DFT results

* Heusler Co2MnGa [Fm-3m], +0.75% uniaxial strain along [110]: MACE-MPA-0 (machine-learned potential) volume 11.9 Å3/atom
* rock-salt silver chloride [Fm-3m], under biaxial strain of +1.5% in the (110) plane: DFT (PBE) volume 22.2 Å3/atom; vs experiment: unstrained AgCl (Fm-3m): volume 21.33 Å³/atom (diffraction)
* ferroelectric LiTaO3 [R3c]: SevenNet-0 (machine-learned potential) volume 10.9 Å3/atom; vs experiment: volume 10.56 Å³/atom (diffraction)
* MoSTe [R3m], -0.8% biaxial strain in the (0001) plane: DFT-LDA volume 19.8 Å3/atom
* Ge2C3 [R-3m]: GFN1-xTB (tight binding) volume 11.5 Å3/atom
* GdLiS2O8 [P-4n2]: PBE+U volume 14.8 Å3/atom
* CuAu-I ordered InGaAs2 [P-4m2]: TPSS volume 26.2 Å3/atom
* Al2GaPAs2 [P3m1], under biaxial strain of +1.5% in the (0001) plane: CHGNet 0.3.0+D3(BJ) (machine-learned potential) volume 21.9 Å3/atom
* ordered Hf0.5Ti0.5O2 [P2/c]: PET-OMat-S+D3(BJ) (machine-learned potential) volume 10.5 Å3/atom
* NiCo2Ru2Si10 [R3m]: CHGNet 0.3.0 (machine-learned potential) volume 13.9 Å3/atom
* Ni4CoGd [Cmmm]: PET-OMat-S (machine-learned potential) volume 13.7 Å3/atom
* cubic vanadium monoxide: DFT-LDA volume 8.6 Å3/atom; vs experiment: volume 8.74 Å³/atom (diffraction)
* ordered Sn0.5Ge0.5 [R3m]: DFT (PBEsol) volume 28.7 Å3/atom
* alpha-tantalum hemicarbide, under biaxial strain of -0.5% in the (0001) plane: DFT-LDA volume 13.3 Å3/atom; vs experiment: unstrained Ta2C (P-3m1): volume 13.77 Å³/atom (293 K, diffraction)
* Al2Mg3O6 [R3m]: rigid-ion Morse (force field) volume 10.5 Å3/atom
* TaNbC2 [Imma]: DFT (PBE) volume 11.2 Å3/atom
* Al3Ga2As4Sb [R3m]: SevenNet-0 (machine-learned potential) volume 24.7 Å3/atom
* HfTi3CN3 [R3m], under biaxial strain of +2% in the (0001) plane: PET-OMat-S (machine-learned potential) volume 10.6 Å3/atom
* ordered Hf0.25Ti0.75Si [P2_1/m], under biaxial strain of +1.5% in the (001) plane: DFT (PBE) volume 15.9 Å3/atom
* KLaRu2O6 [I-42m]: MACE-MPA-0 (machine-learned potential) volume 12.5 Å3/atom
* wurtzite magnesium telluride: MS2 volume 33.7 Å3/atom; vs experiment: volume 32.42 Å³/atom (diffraction)
* GeBi4Te7 [P-3m1], at 4 GPa: GFN1-xTB (tight binding) volume 27.5 Å3/atom
* In2B3N3Sb2 [Cm], under 5 GPa: r2SCAN meta-GGA volume 15.6 Å3/atom
* SnTaPb2O6 [Fm-3m]: MACE-MPA-0 (machine-learned potential) volume 14.2 Å3/atom
* rock-salt CdTe [Fm-3m]: DFT (PBEsol) volume 26.8 Å3/atom; vs experiment: CdTe (F-43m): volume 34.01 Å³/atom (diffraction)
* low quartz (silica), under biaxial strain of -1% in the (0001) plane: BKS (force field) volume 12.5 Å3/atom; vs experiment: unstrained SiO2 (P3221): volume 12.55 Å³/atom (diffraction)
* rutile germanium dioxide, under 15 GPa: r2SCAN+D3(BJ)-ATM volume 8.8 Å3/atom; vs experiment: GeO2 (P42/mnm) at ambient pressure: volume 9.26 Å³/atom (diffraction)
* hcp nickel [P6_3/mmc]: DFT (PBE) volume 10.9 Å3/atom; vs experiment: Ni (Fm-3m): volume 10.94 Å³/atom (diffraction)
* CoLiF4 [P2_1/c]: DFT (PBE) (remark: not the ground state) volume 11.2 Å3/atom; vs experiment: volume 10.65 Å³/atom (diffraction)
* B4 zinc oxide, under biaxial strain of -0.75% in the (0001) plane: PBE+D3(BJ) volume 12.0 Å3/atom; vs experiment: unstrained ZnO (P63mc): volume 11.90 Å³/atom (293 K, diffraction)
* SnC3 [Pmm2]: PBE+D3(BJ) volume 12.7 Å3/atom
* Gd2OSe2 [Pnma]: DFT (PBEsol) volume 21.9 Å3/atom; vs experiment: volume 22.22 Å³/atom (153 K, diffraction)